| Compound | Space group | Functional | Volume [Å³ per atom] | experimental value |
|---|---|---|---|---|
| BaCu3O4 | Cmmm | r2SCAN | 15 | volume 14.97 Å³/atom (diffraction) |